[BKS (force field)] high quartz (silicon(IV) oxide), ε_[1-100] = -1.5%, uniaxial: mean atomic volume = 13.7 Å³ per atom [experimental value: unstrained SiO2 (P6222): volume 13.23 Å³/atom (diffraction)]
[AM05] AlIn3NSb3 (space group Pmm2, orthorhombic), +1% biaxial strain in (001), no Poisson relaxation: density of electronic states g(E) within roughly 0.2 eV on either side of the Fermi level = 0.208 states/eV per atom
[DFT (PBEsol)] CoMgSr3O6 (space group R-3c, rhombohedral), ferromagnetic order: largest local magnetic moment (spin contribution) = 0.771 μ_B
[rev-vdW-DF2] CTe3O (space group Cm, monoclinic): density of electronic states g(E) within roughly 0.2 eV on either side of the Fermi level = 0.313 states/eV per atom
[DFT (PBEsol)] ordered Hf0.75Ti0.25O2 (space group Pm-3m, cubic): calculated energy band gap = 1.59 eV
[PET-OMat-S+D3(BJ) (machine-learned potential)] ZnMg6S7 (space group R-3m, rhombohedral), ε_[0001] = -1%, uniaxial: mean atomic volume = 16.8 Å³ per atom
[AM05] ordered MgTe0.5S0.5 (space group P-4m2, tetragonal): calculated energy band gap = 1.92 eV
[DFT (PBEsol)] Re3N (space group P-6m2, hexagonal), (11-20) biaxial strain, ε = +3% (remark: doubtful: the k-mesh, or the interpolation on it, may be too coarse): density of electronic states g(E) within roughly 0.2 eV on either side of the Fermi level = 0.470 states/eV per atom, mean Fermi speed = 5.696 10⁵ m/s
[DFT (PBE)] PbVS3 (space group P63/mmc): magnetic moment = 0.11 Bohr magnetons per atom
[PBEsol+U] Pb3Zn3Sb2WO14 (space group P321, trigonal): calculated smallest valence-to-conduction band gap at the same k-point = 2.428 eV
[DFT (PBE)] FeSr2SeO6 (space group Fm-3m, cubic): density of electronic states g(E) within roughly 0.2 eV on either side of the Fermi level = 0.092 states/eV per atom, spin polarization near the Fermi level = 47.29 %, largest local magnetic moment (spin contribution) = 3.481 μ_B
[DFT-LDA] rutile-type tungsten(IV) oxide: density of electronic states g(E) within roughly 0.2 eV on either side of the Fermi level = 0.245 states/eV per atom
[rev-vdW-DF2] MoWTaS6, nanosheet: density of electronic states g(E) within roughly 0.2 eV on either side of the Fermi level = 0.308 states/eV per atom
[r2SCAN meta-GGA] Sc2O3 (space group R-3c): bulk modulus K = 190 GPa [experimental value: Sc2O3 (Ia-3): bulk modulus 154 GPa]
[DFT (PBEsol)] CaMgTe2Se8 (space group I-4), at 8 GPa: mean atomic volume = 22.8 Å³ per atom
[RPBE] CuCdS2 (space group P-4m2): calculated energy band gap = 0.00 eV
[PET-OMat-S (machine-learned potential)] MgLiP (space group P4/nmm, tetragonal): bulk modulus K = 59 GPa
[DFT (PBE)] Zn2SbBr (space group R-3m, rhombohedral): E_form = -0.15 eV atom⁻¹
[SevenNet-l3i5 (machine-learned potential)] ZrLa2PbO6 (space group I-42m, tetragonal): E_form = -2.55 eV atom⁻¹
[DFT (PBE)] AlInSe3 (space group C2/m, monoclinic) (remark: doubtful: the gap is so narrow that the bands may be crossed or inverted): calculated smallest valence-to-conduction band gap at the same k-point = 0.140 eV
[LAK] VAg3 (space group Pm-3m), +1% uniaxial strain along [111]: magnetic moment = 0.96 Bohr magnetons per atom
[PET-OMat-S (machine-learned potential)] Mo3ZnN (space group Pm-3m): Voigt–Reuss–Hill shear modulus = 105.9 GPa, VRH Young's modulus = 276.6 GPa, c11 = 460.4 GPa, c12 = 126.6 GPa, c44 = 77.38 GPa, isotropic Poisson ratio (VRH) = 0.306
[DFT (PBE)] cubic antiperovskite PdCu3N (remark: without LO-TO splitting): highest phonon wavenumber at q = 0 (without LO–TO splitting) = 574 1/cm
[MACE-MPA-0 (machine-learned potential)] L11 CuNi, under 3 GPa: mean atomic volume = 11.2 Å³ per atom